First-principles data

AM05 gives GeSi₂S₆ (No. 21) a computed minimum vertical band gap of 1.278 eV.
GW (G₀W₀@PBE) predicts that GaAlO₃ (No. 148) has a computed minimum vertical band gap of 6.013 eV. As measured, GaAlO3 (alloy, R-3c) has a band gap of 6.45 eV (film, XPS energy-loss onset).